First-principles data

Formula & Space group & Case & lab value & Method & Remark & Result \\
\hline
face-centered cubic Sr & - & - & volume = 56.32 Å³/atom (diffraction) & r2SCAN meta-GGA & - & cell volume per atom 57 Å³/atom \\
Ti$_2$Ni & I4/mmm & ε$_{biax}$ = +2.4% in the (001) plane & unstrained Ti2Ni (Fd-3m): volume = 15.11 Å³/atom (diffraction) & HSE06 hybrid DFT & - & cell volume per atom 15 Å³/atom \\
MgY$_2$ScN & P4/mmm & - & - & SevenNet-l3i5 (machine-learned potential) & - & cell volume per atom 22 Å³/atom \\
Cu$_2$InGaTe$_4$ & I$\bar{4}$ & - & Cu2InGaTe4 (alloy, I-42d): band gap = 1.27 eV (film, optical absorption) & evGW0@r2SCAN & - & theoretical electronic band gap 1.6 eV \\
PdCd & Pm$\bar{3}$m & cell parameters taken from PdIn & - & AM05 & without LO-TO splitting & ω$_{max}$(Γ) 163 1/cm \\
Cd$_2$AlBiO$_6$ & R3 & cell parameters taken from Mg$_2$AlBiO$_6$ & - & HSE06 hybrid DFT & - & theoretical electronic band gap 2.6 eV \\
Ba$_3$SrTa$_2$O$_9$ & P$\bar{3}$m1 & ε$_{biax}$ = -1.2% in the (10$\bar{1}$0) plane & - & r2SCAN meta-GGA & - & strain energy 2.686 meV per atom; mean in-plane normal stress in the tension-positive convention -2.337 GPa \\
ZrS & P4/nmm & - & - & r2SCAN meta-GGA & - & DOS near E$_F$ (about ±0.4 eV) 0.588 states/eV per atom \\
MgZn$_2$O$_3$ & P3m1 & - & MgZn2O3 (alloy, P63mc): band gap = 3.99 eV (film, optical transmission) & HSE06 hybrid DFT & - & theoretical min. direct gap 2.837 eV \\
CsIn$_3$Br$_4$ & Cmmm & cell parameters taken from TlIn$_3$Br$_4$ & - & DFT (PBEsol) & - & theoretical min. direct gap 1.210 eV \\
HfPb$_2$GeO$_8$ & Cmm2 & - & - & DFT-LDA & - & E$_{form}$ -2.0 eV per atom \\
titanite-type CaGe2O5 & C2/c & - & CaGe2O5 (P1): volume = 11.28 Å³/atom (diffraction) & r2SCAN meta-GGA & - & cell volume per atom 11 Å³/atom \\
EuIr$_2$Ge$_2$ & I4/mmm & cell parameters taken from CaIr$_2$Ge$_2$ & - & MACE-MPA-0 (machine-learned potential) & without LO-TO splitting & ω$_{max}$(Γ) 257 1/cm \\
Na$_2$AuBi & Cmcm & - & - & r2SCAN meta-GGA & - & E$_{form}$ -0.4 eV per atom \\
Mg3Hg2ZnS6 & P3m1 & - & - & PET-OMAD-S (machine-learned potential) & - & VRH shear modulus G 16.30 GPa; Hill Young's modulus E$_H$ 44.80 GPa; single-crystal elastic constant C11 81.40 GPa; single-crystal elastic constant C12 50.90 GPa; single-crystal elastic constant C13 43.99 GPa; single-crystal elastic constant C33 92.36 GPa \\
K$_2$CaIBr$_3$ & Cm & - & - & MS0 & - & cell volume per atom 36 Å³/atom \\
NaLuPo$_2$ & R$\bar{3}$m & +2.4% strain applied along the [11$\bar{2}$0] axis & - & TASK & - & theoretical min. direct gap 3.173 eV \\
AuCu$_2$Sn & P3m1 & - & - & r2SCAN meta-GGA & - & single-crystal elastic constant C44 -26.23 GPa; direction-averaged Drude plasma frequency 8.412 eV; ab-plane unscreened plasma frequency 8.464 eV; c-axis Drude plasma frequency 8.308 eV; orientation-averaged ρλ product 8.458 10⁻¹⁶ Ω m²; basal-plane ρλ 8.319 10⁻¹⁶ Ω m² \\
CuPt-ordered InAlP$_2$ & - & - & - & rSCAN & - & cell volume per atom 23 Å³/atom \\
WTa3C4 & Amm2 & - & - & DFT (PBEsol) & - & theoretical electronic band gap 0.0 eV \\
Sc$_2$TiN$_3$ & Immm & - & - & HSE06 hybrid DFT & - & cell volume per atom 11 Å³/atom \\
ZnCd$_5$S$_4$Te$_2$ & P1 & - & - & DFT (PBEsol) & - & frequency of the lowest Γ-point optical mode (negative values denote imaginary frequencies) 36.12 1/cm \\
AuAg & Fd$\bar{3}$m & - & - & DFT (PBEsol) & - & cell volume per atom 17 Å³/atom \\
LaCuAl$_2$Ga & I4mm & - & - & r2SCAN+SOC & - & theoretical electronic band gap 0.0 eV \\